optPBE-vdW run on Au2BiSn (space group Amm2) (remark: doubtful) finished: electronic DOS in a window of about ±0.4 eV centered on the Fermi energy = 0.410 states/eV per atom
r2SCAN run on FeLaO3 (space group Imma) finished: transverse elastic wave velocity in the polycrystal = 3.331 km/s, ΘD (elastic) = 483.8 K
PBEsol run on Al3Ta5 (space group I4/mcm) (remark: doubtful: the average over energy may be far from the value at the Fermi level itself, and can even change the other way) finished: electronic DOS in a window of about ±0.4 eV centered on the Fermi energy = 0.673 states/eV per atom
LDA run on IrPdSi2 (space group Pmc21) (remark: doubtful: it includes the strain energy of another functional's geometry) finished: E_f = -0.69 eV per atom
LDA run on ZrVI6 (space group P-31m) finished: maximum local spin moment = 2.128 μB
r2SCAN run on CuIO2Sr2 (space group R-3m) finished: elastic stiffness coefficient c33 = 85.96 GPa, elastic stiffness coefficient c44 = 16.83 GPa, νH = 0.322, longitudinal sound speed in the polycrystalline material = 4.114 km/s, transverse elastic wave velocity in the polycrystal = 2.110 km/s, ΘD (elastic) = 243.8 K
HSE06 run on Cl5Cs2In (space group P4/mmm), [100] axis strained uniaxially by -0.5% finished: c = 5.211 Å, theoretical density = 3.115 g/cc, nearest-neighbor distance averaged over all atoms = 2.815 Å, shortest In–neighbor distance in the first coordination shell = 2.488 Å, d_max from In to its first coordination shell = 2.605 Å, mean transverse normal strain = 0.043 %
MACE-MPA-0 (machine-learned potential) run on Fe5Pd4Pt (space group Cmmm) finished: arithmetic mean of the Voigt and Reuss shear moduli = 75.95 GPa, Hill-averaged Young's modulus = 199.0 GPa, νH = 0.310, longitudinal sound speed in the polycrystalline material = 5.093 km/s, transverse elastic wave velocity in the polycrystal = 2.671 km/s, ΘD (elastic) = 368.7 K
rVV10 run on C12H8O2S (space group C2/c), at p = 1.5 GPa finished: directional harmonic mean hole mass ⟨1/mh*⟩⁻¹ = 2.448 m₀
optB86b-vdW run on AgCu2Ni (space group P2/m) finished: volume = 12.8 A^3/atom
SevenNet-0 (machine-learned potential) run on AuNiSi2Zr (space group I-4m2) finished: volume = 15.7 A^3/atom
SevenNet-l3i5 (machine-learned potential) run on O4PdTc (space group P21/c) finished: volume = 11.4 A^3/atom
WC run on BAl3P3As (space group P3m1) finished: theoretical bandgap = 0.42 eV
HSE12s run on EuSrTi2O6 (space group I-42m) finished: maximum local spin moment = 6.716 μB
PBEsol run on Pb2HgTe3 (space group Immm) finished: electronic DOS in a window of about ±0.2 eV centered on the Fermi energy = 0.313 states/eV per atom
WC run on Ba3SiBr2 (space group Immm), on the lattice of Ba3SiCl2 finished: electronic DOS in a window of about ±0.2 eV centered on the Fermi energy = 0.396 states/eV per atom
rSCAN run on CrRuTi2 (space group Fm-3m) finished: net magnetic moment μ = 0.43 μ_B/atom
r²SCAN+SOC run on NNp (space group P63mc) (remark: doubtful: it includes the strain energy of another functional's geometry) finished: E − E_rocksalt = 117.7 meV/atom
WC run on AgPt3 (space group Pmm2) finished: E_f = 0.06 eV per atom
PET-OMAD-S (machine-learned potential) run on Au4CaPt2 (space group I4/mmm) finished: arithmetic mean of the Voigt and Reuss shear moduli = 41.18 GPa, Hill-averaged Young's modulus = 113.3 GPa, elastic stiffness coefficient c11 = 195.1 GPa, elastic stiffness coefficient c12 = 150.8 GPa, elastic stiffness coefficient c13 = 104.8 GPa, elastic stiffness coefficient c33 = 262.1 GPa
PBEsol+SOC run on Al2IrSr2 (space group C2/m), keeping the Sr2IrGa2 lattice finished: electronic DOS in a window of about ±0.2 eV centered on the Fermi energy = 0.656 states/eV per atom
PBEsol+SOC run on TaMn2Ga (space group P4/mmm), +2.4% biaxial strain in the (001) plane finished: net magnetic moment μ = 0.49 μ_B/atom
PBEsol run on FeSi2 (space group Cmce), +3% biaxial strain in the (100) plane finished: volume = 12.7 A^3/atom [experiment: unstrained FeSi2 (Cmce): volume 12.54 Å³/atom (diffraction)]
HISS run on MoSSe3Ta (space group P-3m1), at p = 8 GPa finished: electronic DOS in a window of about ±0.4 eV centered on the Fermi energy = 0.266 states/eV per atom
r²SCAN+rVV10 run on Pb5Si3Ge2 (space group Cm) finished: electronic DOS in a window of about ±0.2 eV centered on the Fermi energy = 0.260 states/eV per atom
optPBE-vdW run on Zr4CrS4 (space group I4/m) finished: E_f = -1.31 eV per atom
PBEsol run on Co2Si3V (space group R3m), [0001] axis strained uniaxially by +0.5% finished: electronic DOS in a window of about ±0.2 eV centered on the Fermi energy = 0.443 states/eV per atom, elastic strain energy = 0.213 meV/atom, σ (uniaxial, tension positive) = 1.301 GPa
vdW-DF-C09 run on CoMo4Ti5 (space group P4/mmm) finished: net magnetic moment μ = 0.02 μ_B/atom
SevenNet-0 (machine-learned potential) run on NiZr4 (space group I4/mmm) finished: E_f = -0.13 eV per atom
LDA run on GaMoPt (space group Cmmm) finished: electronic DOS in a window of about ±0.2 eV centered on the Fermi energy = 0.585 states/eV per atom
EV93 run on AlLiMg2Se4 (space group I-42m) finished: average high-frequency dielectric constant = 4.401, long-wavelength index of refraction (isotropic average) = 2.098, double refraction (ne − no) = 0.021
GAM run on As4B3Ga3Sb2 (space group P3m1), biaxial ε∥ = -1.2%, (0001) plane finished: elastic strain energy = 3.043 meV/atom, mean in-plane normal stress in the tension-positive convention = -1.802 GPa